Calculated properties

RhRuO4 (space group P21/c)
functional: r2SCAN
max. atomic moment: 0.52 μB
magnetization: 0.00 T
absolute value of the spin polarization at EF: 0.0 %
energy advantage of parallel spin alignment over the best alternative arrangement: -22.3 meV per magnetic atom

CuO (space group P6222)
functional: r2SCAN+rVV10
max. atomic moment: 0.52 μB
magnetization: 0.00 T
energy advantage of parallel spin alignment over the best alternative arrangement: -77 meV per magnetic atom
observed: CuO (C2/c): ordered moment 0.65 μB (for Cu)

orthorhombic AgEu (space group Pnma, no. 62)
functional: PBE
max. atomic moment: 6.86 μB
magnetization: 1.43 T
absolute value of the spin polarization at EF: 38 %
energy advantage of parallel spin alignment over the best alternative arrangement: 8 meV per magnetic atom

La2MnRhO6 (space group P21/c)
functional: PBE
max. atomic moment: 2.93 μB
magnetization: 0.37 T
absolute value of the spin polarization at EF: 100 %
energy advantage of parallel spin alignment over the best alternative arrangement: 1 meV per magnetic atom
observed: LaRh0.5Mn0.5O3 (perovskite, partially B-site disordered, Pnma): saturation moment per atom 0.34 μB (film, 10 K, SQUID magnetometry)

Tl2NiPdCl6 (space group Fm-3m)
functional: r2SCAN+rVV10
max. atomic moment: 1.35 μB
magnetization: 0.00 T

orthorhombic FeCa2P2 (space group Ibam, no. 72)
functional: PBE
max. atomic moment: 2.59 μB
magnetization: 0.00 T
absolute value of the spin polarization at EF: 0.0 %
energy advantage of parallel spin alignment over the best alternative arrangement: -31 meV per magnetic atom

Fe2BrF5 (space group P4/nbm)
functional: r2SCAN+rVV10
max. atomic moment: 3.89 μB
magnetization: 0.00 T
energy advantage of parallel spin alignment over the best alternative arrangement: -225.2 meV per magnetic atom

Sr2CoFeO6 (space group R-3m)
functional: r2SCAN
max. atomic moment: 2.71 μB
magnetization: 0.51 T
absolute value of the spin polarization at EF: 100 %
energy advantage of parallel spin alignment over the best alternative arrangement: 9 meV per magnetic atom
observed: SrFe0.5Co0.5O3 (alloy, Pm-3m): saturation moment per atom 0.6 μB

LiWN2Cl4 (space group I-4)
functional: r2SCAN+U+rVV10
max. atomic moment: 1.33 μB
magnetization: 0.21 T

monoclinic Mn2NiSe4 (space group C2/m, no. 12)
functional: r2SCAN+rVV10
max. atomic moment: 3.79 μB
magnetization: 0.54 T
absolute value of the spin polarization at EF: 83 %
energy advantage of parallel spin alignment over the best alternative arrangement: 68.6 meV per magnetic atom

orthorhombic Co3Mn3B2 (space group Pmmm, no. 47)
functional: r2SCAN
max. atomic moment: 3.41 μB
magnetization: 1.98 T
absolute value of the spin polarization at EF: 7 %
energy advantage of parallel spin alignment over the best alternative arrangement: 36 meV per magnetic atom

monoclinic FeLaPbBaO6 (space group P2_1, no. 4)
functional: r2SCAN+U
max. atomic moment: 3.93 μB
magnetization: 0.00 T
energy advantage of parallel spin alignment over the best alternative arrangement: -60.8 meV per magnetic atom